Crystal  Symmetry  Case  Method  Volume [Å3/atom]  experiment
beta-NiZn  Pm-3m  -  r2SCAN  11.6  volume = 12.30 Å³/atom (diffraction)
platinum (Pt)  -  -  optB86b-vdW  15.4  volume = 15.08 Å³/atom (diffraction)
aluminum nitride (AlN)  P6$_{3}$/mmc  -  revTPSS  8.5  AlN (P63mc): volume = 10.43 Å³/atom (diffraction)
YGa$_{3}$O$_{6}$  R3  biaxial ε$_{∥}$ = -1%, (0001) plane  GFN1-xTB (tight binding)  9.7  -